Calculated properties

LDA gives akimotoite (MgSiO3) in R-3 (-1.5% uniaxial strain along [1-100]) a calculated electronic band gap of 6.3 eV. Experimentally, unstrained MgSiO3 (enstatite, Pbca) has a band gap of 8.8 eV (300 K, normal-incidence specular reflectance).
r2SCAN predicts that tetragonal Pd2Ni in I4/mmm, tetragonal (collinear AFM, moments changing sign from one (101) plane to the next) has a calculated electronic band gap of 0.0 eV.
LDA gives trigonal Be3Hg3SeTe5 in P3m1, trigonal (uniaxial strain ∥ [0001]: +2%) a calculated electronic band gap of 0.0 eV.
PBEsol gives ε-TaN in P-62m, hexagonal (uniaxial strain ∥ [1-100]: +1%) a calculated electronic band gap of 0.0 eV. Experiment gives unstrained TaN (ε, hexagonal, P-62m) a band gap of 0 eV (a metal, no gap).
GW (G0W0@PBE) gives hexagonal KSnAs in P63mc, hexagonal a calculated electronic band gap of 0.5 eV. Experiment gives it an optical gap of 0.65 eV (from a Tauc plot for an indirect gap, at an unstated temperature, by diffuse reflectance).
PBEsol+DMFT predicts that MoP2 in Cmc21 (at 6 GPa) has a calculated electronic band gap of 0.0 eV. In experiments on MoP2 (orthorhombic Cmc21) at ambient pressure, the band gap is 0 eV (metallic, no gap).
HSE06+D3 gives β-PbO in Pbcm, orthorhombic (ε = +1.6% along [001], all other strain components zero) a calculated electronic band gap of 3.1 eV. Experimentally, unstrained PbO (massicot, Pbcm) has a band gap of 2.8 eV.
HSEsol gives trigonal RaTiSeO6 in P312, trigonal (pressurized to 6 GPa) a calculated electronic band gap of 3.3 eV.
SCAN+rVV10 predicts that MgAl2SnO6 in P-3m1 (at 3 GPa) has a calculated electronic band gap of 0.5 eV.
HSE12s gives Ni3Fe3Cu2 in Cmmm (remark: doubtful: the cell isn't fully relaxed) a calculated electronic band gap of 0.0 eV.
HSE06@PBE predicts that Zn2SnSiO6 in R3 (on the lattice of Zn2SnGeO6) has a calculated electronic band gap of 3.4 eV.
vdW-DF2 gives monoclinic Mg3Cd2HgTe6 in Cm, monoclinic (uniaxial strain ∥ [100]: -3%) a calculated electronic band gap of 0.8 eV.
PBEsol predicts that γ-Si3N4 in Fd-3m (-1.5% biaxial strain in the (111) plane) has a calculated electronic band gap of 3.2 eV. Experiment gives unstrained Si3N4 (Fd-3m) a band gap of 4.85 eV (powder, soft X-ray emission and absorption).
AM05 predicts that tetragonal Au5GaP in P4/mmm, tetragonal has a calculated electronic band gap of 0.0 eV.
GW (G0W0@HSE06) predicts that a 2D form of Ga2TeSe has a calculated electronic band gap of 3.0 eV.
mTASK predicts that rhombohedral Li2TaBiO6 in R3, rhombohedral (+4.5% shear deformation between [0001] and [11-20]) has a calculated electronic band gap of 2.3 eV.
r2SCAN+rVV10 predicts that Ge5Si8C in R3m has a calculated electronic band gap of 0.0 eV.
HSE06 predicts that UPtGe in P-62m has a calculated electronic band gap of 0.0 eV.
N12 gives TiNiGe in P-62m (at 10 GPa) a calculated electronic band gap of 0.0 eV.
r2SCAN+D3(BJ) gives C4H12Br6O4Ta2 in P-1 (at 1.5 GPa) a calculated electronic band gap of 2.8 eV.
r2SCAN predicts that AlZnSbO in P4/nmm has a calculated electronic band gap of 0.0 eV.
r2SCAN+rVV10 gives orthorhombic Ni2Ru7 in Immm, orthorhombic a calculated electronic band gap of 0.0 eV.
SOGGA11-X gives tetragonal Ca4Bi2O in I4/mmm, tetragonal (biaxial ε_∥ = +1.5%, (100) plane) a calculated electronic band gap of 2.8 eV.
WC gives tetragonal W in I4/mmm, tetragonal a calculated electronic band gap of 0.0 eV. Experimentally, W (Im-3m) has a band gap of 0 eV (a metal, no gap).